Simulation summary

YTiCu5Pd (Pmm2, orthorhombic) by MS-PBEl => density of states within about 0.4 eV of the Fermi energy 0.574 states/eV per atom
Zn7Al (Fm-3m, cubic), Ge(Al), substituted fraction x = 1/4 by r²SCAN+SOC => density of states within about 0.4 eV of the Fermi energy 0.294 states/eV per atom
In3Ga5P2As6 (C2, monoclinic), neutral V(Ga) (site 1 of 4), simulation box of 32 atoms by r²SCAN => calculated largest energy gap near the Fermi level 0.719 eV, calculated gap between the highest occupied and lowest unoccupied levels 0.000 eV
Hf3RhCo2 (P4/mmm, tetragonal), (110) surface plane, 8.9 Å thick layer by HSE => density of states within about 0.2 eV of the Fermi energy 0.423 states/eV per atom, spin polarization ratio near the Fermi energy 2.93 %, largest on-site spin moment 1.724 μ_B
NbSn2Se6 (C2/m, monoclinic) by r²SCAN+D3(BJ) => V/N 25.4 Å^3/atom
Mo2SSe2Te, O(S) in a sheet, substituted fraction x = 1/6 by r²SCAN+D3(BJ)-ATM (remark: doubtful) => ionization potential (IP) 5.54 eV
Mg2Ir2Si (P4/mbm, tetragonal), neutral V(Si), supercell size: 40 atoms, reference: pure elements by revTPSS (remark: doubtful: it includes the strain energy of another functional's geometry) => energy of formation 2.71 eV
β′-Mg9Si5, Ru(Si) (site 1 of 3), substituted fraction x = 1/10 by PBEsol+SOC (remark: doubtful: it includes the strain energy of another functional's geometry) => substitutional energy 1.94 eV
B8 aluminium arsenide, Na(Al), with 4.17% sodium by PBEsol+D3(BJ) => density of states within about 0.4 eV of the Fermi energy 0.314 states/eV per atom
Hf5Co2Au (I4/mcm), neutral Hf-on-Co antisite, 32-atom cell by GGA-PBEsol => density of states within about 0.4 eV of the Fermi energy 0.953 states/eV per atom
HfSn3O8 (Cm, monoclinic), neutral V(O) (site 8 of 8), simulation box of 36 atoms by DD-r²SCANH => calculated largest energy gap near the Fermi level 3.312 eV, calculated gap between the highest occupied and lowest unoccupied levels 3.312 eV
MgLa2Al7 (P-4m2, tetragonal), Pb(Al) (site 2 of 5), substituted fraction x = 1/28 by MN12-SX => density of states within about 0.4 eV of the Fermi energy 0.406 states/eV per atom
Ti5RhPd4 (P4/mmm, tetragonal), W(Ti) (site 3 of 3), substituted fraction x = 1/20 by r²SCAN => unit-cell edge length a 2.827 Å, c 19.01 Å, mean distance between the dopant and its 12 nearest neighbours 2.778 Å, per-atom volume change ΔV/V_0 -0.256 %
Cu2SiS3 (Cmc21, orthorhombic), Fe(Si), substituted fraction x = 1/6 by r²SCAN (remark: doubtful: the moment doesn't fit the electron count, so bands are partly filled on this k-mesh) => total spin moment per cell 4.151 μ_B, largest on-site spin moment 3.441 μ_B
MgY2Se3 (I4/mmm, tetragonal) by GGA-PBEsol => lowest ω_opt(Γ) (< 0 if imaginary) 60.03 1/cm
UTcC2 (Pnma), (001) surface, 16.4 Å film by GGA-PBEsol => surface formation energy 3.00 J/m2
NbTa4Mo4 (Imm2, orthorhombic) by GGA-PBEsol => polycrystalline longitudinal sound velocity 5.121 km s⁻¹, v_t (polycrystal) 2.559 km s⁻¹, θ_D from the mean sound velocity 336.0 K
Ti6Pt7Al16 (Fm-3m, cubic), Co(Pt) (site 1 of 2), substituted fraction x = 1/7 by LDA => substitutional energy 0.95 eV
ε-tungsten semicarbide by LDA => density of states within about 0.4 eV of the Fermi energy 0.557 states/eV per atom
HfNb2IrO8 (Cmmm, orthorhombic), (100) surface plane, 10.2 Å thick layer by r²SCAN-L => work function φ 5.31 eV
MgZnSSe (P63mc), neutral Mg vacancy, 32-atom cell by GGA-PBEsol (remark: doubtful: the moment doesn't fit the electron count, so bands are partly filled on this k-mesh) => total spin moment per cell 0.535 μ_B, largest on-site spin moment 0.080 μ_B
Ga5Al2As7 (I-4m2, tetragonal), neutral V(Al), supercell size: 28 atoms, reference: pure elements by vdW-DF2 (remark: doubtful: it includes the strain energy of another functional's geometry) => energy of formation 2.80 eV
Hf2Ge (I4/mcm, tetragonal), As(Ge), substituted fraction x = 1/8 by HSE => density of states within about 0.4 eV of the Fermi energy 0.287 states/eV per atom
NiC2O4 (nickel(II) oxalate) (P21/c, monoclinic) by r²SCAN (remark: not the ground state) => unit-cell edge length a 5.293 Å, length of lattice vector b 4.966 Å, c 5.995 Å [lab value: b = 5.168 Å (X-ray powder diffraction refinement, on the paper's own axes)]
La2Rh3AuSb4 (C222), Zr substituting for La, 1 in 6 by vdW-DF-cx => density of states within about 0.4 eV of the Fermi energy 0.464 states/eV per atom
PtPd3Bi8 (R-3, rhombohedral), neutral Bi(i), supercell size: 24 atoms, reference: pure elements by rev-vdW-DF2 (remark: doubtful: it includes the strain energy of another functional's geometry) => energy of formation 2.35 eV
Cd2Hg2ZnS5 (Cm, monoclinic), (010) surface plane, 8.1 Å thick layer by SOGGA => ionization potential (IP) 5.74 eV
RuPtNi2 (P4/mmm, tetragonal), (110) surface plane, 9.3 Å thick layer by HSE => work function φ 4.93 eV
Ba3NbFe2O9 (P-3m1, trigonal) by CHGNet 0.3.0 (machine-learned potential) => Voigt–Reuss–Hill shear modulus 50.39 GPa, Hill Young's modulus E_H 132.5 GPa, elastic constant C11 192.9 GPa, elastic constant C12 83.72 GPa, elastic constant C13 77.17 GPa, elastic constant C33 209.0 GPa
Ga2AlAs3 (C2, monoclinic), (100) surface plane, 18.0 Å thick layer by LDA => E_vac − E_CBM 4.39 eV
Ti2VSi2Ge (Cmmm) by GGA-PBEsol => V/N 14.0 Å^3/atom
BiTeO3I (P21/c), Sb substituting for Bi, 1 in 4 by SCAN+rVV10 (remark: doubtful: it includes the strain energy of another functional's geometry) => substitutional energy 0.07 eV